Computed values

Nb5SiAs2 [I4/mcm] by PET-MAD-S 1.6 (machine-learned potential) (remark: without LO-TO splitting) => maximum zone-center phonon frequency (no LO-TO splitting) 373 1/cm
Rb2K2AuBr2Cl [P2/m] by PBEsol => formation energy -1.4 eV atom⁻¹
MgV2O4 [I41/amd] by r²SCAN+D3(BJ) (remark: not the ground state) => spin polarization around the Fermi energy 99.38 %, maximum spin magnetic moment on a single atom 1.642 μB; vs expt.: ordered moment 0.7 μB (for V, neutron diffraction)
BiSF, O on the S site (OS) in a sheet, 14.3% O by r2SCAN (remark: doubtful) => VBM depth below vacuum 7.3 eV
BaAg3Te3 [R-3], I on the Te site (ITe), 1 in 12 by r2SCAN => unit-cell parameter a 8.037 angstrom, unit-cell edge length c 24.30 angstrom, volumetric strain based on volume per atom 1.683 %
Zr5MoRh4(1 1 0) [P4/mmm], 7.0 Å film by r²SCAN+SOC => calculated electronic band gap 0.0 eV
Mg4YAu5 [P4/mmm], Zn on the Au site (ZnAu) (site 1 of 3), 1 in 20 by AM05 (remark: doubtful: it includes the strain energy of another functional's geometry) => substitutional energy 0.9 eV
La3Pd5Si [C2/m], Pt substituting for Pd (12-fold site), 1 in 20 by MS-B86bl (remark: doubtful: it includes the strain energy of another functional's geometry) => substitutional energy -0.4 eV